Simulation summary

Calculations on MgCd$_{3}$SeS$_{3}$ (R3m) with r²SCAN yield a hole effective mass m$_{h}$* harmonically averaged over directions of 0.453 m0, a highest Γ-point phonon frequency of the simulation cell of 326.8 cm^-1 and a mixing enthalpy with respect to P$\bar{4}$3m MgCd$_{3}$S$_{4}$ and P$\bar{4}$3m MgCd$_{3}$Se$_{4}$ of 4.629 meV atom⁻¹. With revM06, we obtain for CdHg$_{3}$Se$_{2}$Te$_{2}$ (Cmm2) a calculated VBM–CBM gap of 1.5 eV. Calculations on Ru$_{3}$ZnAl$_{4}$ (Pmmm) with r²SCAN yield a volumetric mass density of 7.349 g/cm3, a mean nearest-neighbour (NN) spacing of 2.529 angstrom, a unit-cell parameter a of 3.076 angstrom, a b of 4.164 angstrom, a lattice constant c of 8.408 angstrom and a ⟨d⟩ from the Zn site to its 14 NNs of 2.774 angstrom. With LDA, we obtain for NiAs-type scandium monotelluride a density of electronic states g(E) within roughly 0.2 eV on either side of the Fermi level of 0.750 states/eV per atom and an average Fermi velocity of 3.488 10⁵ m/s. Calculations on ordered Ga$_{0.5}$Al$_{0.5}$N (P3m1) with PBEsol (remark: without LO-TO splitting) yield a highest phonon wavenumber at q = 0 (without LO–TO splitting) of 700 cm^-1. Calculations on dhcp palladium (P6$_{3}$/mmc) with r2SCAN+rVV10 yield a volume of 15 A^3/atom. When Pd (Fm-3m) is measured, the volume is 14.75 Å³/atom (diffraction). With r²SCAN, we obtain for InGaV$_{2}$O$_{8}$ (C2/m) a calculated VBM–CBM gap of 3.5 eV. Calculations on Ga$_{4}$Al$_{3}$PAs$_{6}$ (R3m) (+1.5% [0001] uniaxial strain) with HSE06 (remark: without LO-TO splitting) yield a highest phonon wavenumber at q = 0 (without LO–TO splitting) of 409 cm^-1. With LDA, we obtain for TaPd2Pt (P4/mmm) a density of electronic states g(E) within roughly 0.2 eV on either side of the Fermi level of 1.412 states/eV per atom, an average Fermi velocity of 2.324 10⁵ m/s, a shear modulus (VRH average) of 81.60 GPa, an E$_{VRH}$ of 223.2 GPa, an elastic modulus C$_{11}$ of 384.0 GPa and an elastic modulus C$_{12}$ of 247.6 GPa. With r²SCAN, we obtain for Au$_{3}$Cu$_{5}$ (Cmmm) ((001) in-plane biaxial strain of +2.4%, no out-of-plane cell relaxation) (remark: without LO-TO splitting) a highest phonon wavenumber at q = 0 (without LO–TO splitting) of 178 cm^-1. With RS-DDH, we obtain for Zn$_{2}$PBr (I$\bar{4}$2d) (-1.5% uniaxial deformation along [001], cell otherwise fixed) a calculated VBM–CBM gap of 3.0 eV. With HSE06, we obtain for Mg$_{2}$GeSe$_{4}$ (I$\bar{4}$2m) a m$_{e}$* of 0.71 m0. Calculations on AuSi (Pnma) with HSE06 yield a volume of 19 A^3/atom. Calculations on barium zincate (Cmcm) ((010) in-plane biaxial strain of +2%, no out-of-plane cell relaxation) with PBEsol yield a frequency of the lowest Γ-point optical mode (negative values denote imaginary frequencies) of 65.98 cm^-1, a direction-averaged optical dielectric constant of 4.586 and a directionally averaged long-wavelength refractive index of 2.141. Calculations on Y$_{2}$ScInN$_{4}$ (P4/mmm) ((001)-plane biaxial strain: +1.5%) with r²SCAN (remark: without LO-TO splitting) yield a highest phonon wavenumber at q = 0 (without LO–TO splitting) of 512 cm^-1. With GW (G0W0 from HSE06), we obtain for CdSnZn$_{2}$Te$_{4}$ (I$\bar{4}$) (+0.75% [001] uniaxial strain) a calculated lowest direct bandgap of 2.015 eV. With HSE06, we obtain for CsKHgO$_{2}$ (I4mm) a volumetric mass density of 5.155 g/cm3, a unit-cell parameter a of 4.255 angstrom, a lattice constant c of 14.40 angstrom and a ⟨d⟩ from the K site to its 5 NNs of 2.991 angstrom. With HSE06, we obtain for Ga2AlAsSb2 (P3m1) (remark: without LO-TO splitting) a highest phonon wavenumber at q = 0 (without LO–TO splitting) of 337 cm^-1. Calculations on LuIn2Al (P4/mmm) with optB88-vdW yield a density of electronic states g(E) within roughly 0.2 eV on either side of the Fermi level of 0.432 states/eV per atom. Calculations on TiMoAu (P4/nmm) with r²SCAN yield a calculated VBM–CBM gap of 0.0 eV. With PBEsol, we obtain for HfPd5Al (P4/mmm) an elastic modulus C$_{33}$ of 246.1 GPa, an elastic modulus C$_{44}$ of 85.50 GPa, a Voigt-Reuss-Hill Poisson ratio ν$_{VRH}$ of 0.313, a longitudinal acoustic velocity (polycrystalline average) of 4.954 km/s, a transverse elastic wave velocity in the polycrystal of 2.584 km/s and a θ$_{D}$ from the mean sound velocity of 344.2 K. With r²SCAN, we obtain for In$_{2}$Al$_{3}$P$_{2}$Sb$_{3}$ (R3m) (under 1 GPa pressure) a calculated lowest direct bandgap of 0.243 eV. Calculations on chromium diboride (P6$_{3}$/mmc) with r²SCAN yield a volumetric mass density of 5.266 g/cm3, a mean nearest-neighbour (NN) spacing of 1.853 angstrom, a unit-cell parameter a of 2.903 angstrom, a lattice constant c of 12.72 angstrom and a ⟨d⟩ from the Cr site to its 10 NNs of 2.188 angstrom. Experiment gives CrB2 (P6/mmm) a density of 5.2 g/cm³ (theoretical density). Calculations on BaAuGe$_{2}$ (R$\bar{3}$m) with PET-OMat-S (machine-learned potential) yield a shear modulus (VRH average) of 23.10 GPa, an E$_{VRH}$ of 59.80 GPa, an elastic modulus C$_{11}$ of 90.74 GPa, an elastic modulus C$_{12}$ of 33.59 GPa, an elastic modulus C$_{13}$ of 31.81 GPa and an elastic modulus C$_{33}$ of 66.05 GPa.